compound; symmetry; functional; result; measured
zircon-type lutetium(III) phosphate; -; DFT (PBE); volume 12 Å³ per atom; volume 11.45 Å³/atom (diffraction)
CaV2O5; #59; r2SCAN+U; energy of formation -2.8 eV per atom; -